Simulation summary

According to GGA-PBEsol, Cl(S)× in a sheet of AlSCl (36-atom cell, μi = μi(pure element)) has an energy of formation of 2.09 eV. At the rev-vdW-DF2 level, the (010) surface of VCr5 in Cmmm (6.0 Å film) shows a work function of 5.08 eV. At the r²SCAN level, Na(Mg) in MgMoF5 in C2/c (1 in every 4 substituted) (remark: not the ground state) shows a unit-cell parameter a of 8.737 Å, a b lattice parameter of 6.504 Å, a lattice parameter c of 7.613 Å, a ⟨d⟩ from the doped site to its 5 NNs of 2.272 Å and a per-atom volume change ΔV/V0 of 3.950 %. At the HSE06 level, the (101) surface plane of Nb8Au in I4/mmm (slab thickness = 6.4 Å) shows a work function of 3.71 eV. At the HSE06 level, the (10-10) surface plane of In3Sb2 in P-3m1 (slab thickness = 17.0 Å) (remark: doubtful: it includes the strain energy of another functional's geometry) shows an E_surf of 0.35 J/m^2. According to HSE06, the (11-20) surface plane of ScInS2 in R-3m (slab thickness = 7.4 Å) has an ionisation energy of 5.06 eV. At the r²SCAN level, Vac(V)× in NbVF6 in Fm-3m (32-atom supercell) (remark: not the ground state; doubtful: the run may have ended in a false, metastable or unconverged electronic or spin state) shows a N(E) within ~0.4 eV of EF of 0.351 states/eV per atom and a spin polarization ratio near the Fermi energy of -47.45 %. According to HSE06, the (110) surface of MnRuIrGe in F-43m (8.5 Å film) has a calculated band gap Eg of 0.00 eV. According to r²SCAN, Ni substituting for Pt (site 1 of 4) in La3YPt8 in Cm (1 in 24) has a substitution energy of 0.95 eV. According to vdW-DF-cx, Au(Cu) in Sr3Cu2Zn2Sb4 in P-3m1 (1 in every 8 substituted) has a calculated occupied-unoccupied gap of 0.000 eV. According to PET-OMAD-S+D3(BJ) (machine-learned potential), Sb substituting for P (next to 3 Nb and 3 Ta) in Ta2Nb4As3P3 in C2 (1 in 9) has a substitution energy of 2.46 eV. At the r²SCAN level, Cd6Te5Se in I222 shows a calculated band gap Eg of 0.63 eV. According to GGA-PBEsol, the (010) surface plane of Sc6Se5 in C2/m (slab thickness = 11.3 Å) has a work function of 3.47 eV. At the r²SCAN level, a neutral As vacancy (site 2 of 2) in Hg2AsCl2 in C2/m (40-atom cell) shows a mean outward displacement of first-shell atoms from the defect site of -0.327 Å and a max. displacement of host atoms of 1.016 Å. At the r²SCAN level, the (100) surface plane of SrIr2SnSb in P4/nmm (slab thickness = 6.6 Å) shows a work function of 3.77 eV. According to rev-vdW-DF2, Zr6AuSn2 in P31m has a N(E) within ~0.4 eV of EF of 1.013 states/eV per atom. At the HSEsol level, ordered Cu2Si0.5Ge0.5Te3 in Cm shows an average volume per atom of 25.7 Å3/atom. According to GGA-PBEsol, the (110) surface plane of Ir2CoPt in P4mm (slab thickness = 7.6 Å) (remark: doubtful) has a magnetic moment per atom of 0.43 Bohr magnetons per atom. According to r²SCAN, HgZn5S4Se2 in P3m1 has a unit-cell parameter a of 3.927 Å and a lattice parameter c of 19.41 Å. At the HSE06 level, the (110) surface plane of BaYPt2 in P4/mmm (slab thickness = 10.1 Å) (remark: doubtful: it includes the strain energy of another functional's geometry) shows an E_surf of 0.67 J/m^2. According to GGA-PBEsol, the (110) surface of Sr2MgBi2 in Cmc21 (9.4 Å film) has an electron affinity χ of 2.58 eV. According to GGA-PBEsol, ordered ZnGe0.5Si0.5As2 in P1 has an average volume per atom of 22.0 Å3/atom. At the GGA-PBEsol level, V(O)× in MnPbTeO6 in P312 (27-atom cell, μi = μi(pure element)) (remark: not the ground state) shows an energy of formation of 2.61 eV. According to optB88-vdW, the (10-10) surface plane of Ti2Co3Si in P6_3/mmc (slab thickness = 12.4 Å) has a N(E) within ~0.2 eV of EF of 1.052 states/eV per atom. At the HSE06+D3(BJ) level, ZrSe2 in P63mc shows a calculated widest DOS gap near the Fermi level EF of 0.758 eV and a calculated occupied-unoccupied gap of 0.758 eV. Measurements on ZrSe2 (P-3m1) find a band gap of 1.18 eV. According to r²SCAN, the (110) surface plane of Zr5Fe4Co in P4/mmm (slab thickness = 6.6 Å) has an E_surf of 1.91 J/m^2. According to SOGGA, the (010) surface of Y6C2NTe3 in C2/m (16.9 Å film) (remark: doubtful: it includes the strain energy of another functional's geometry) has an E_surf of 1.34 J/m^2. According to GGA-PBEsol, a (101)-oriented slab of Ta4FeRh (approximately 8 Å thick) has a unit-cell parameter a of 6.122 Å, a b lattice parameter of 7.974 Å, a mean nearest-neighbour distance of 2.480 Å and a thickness between the outermost atoms of 6.284 Å. At the LDA level, NaRhF6 in Fm-3m shows a N(E) within ~0.2 eV of EF of 0.914 states/eV per atom, a spin polarization ratio near the Fermi energy of -99.89 % and a highest spin magnetic moment among all atomic sites of 1.115 μB. According to r2SCAN+D3(BJ), the (10-11) surface plane of Cu7Al6 in R-3m (slab thickness = 4.1 Å) has a work function of 4.45 eV. According to HSE06, Hf(Ba) in BaLaTi2O6 in P4/mmm (1 in every 4 substituted) has a N(E) within ~0.4 eV of EF of 0.306 states/eV per atom. At the r2SCAN+D3(BJ) level, As2S2O in C2 (remark: doubtful: it relaxed to a cell whose proportions differ from the given one's by over 8%) shows a directional harmonic mean hole mass ⟨1/mh*⟩⁻¹ of 1.079 m₀.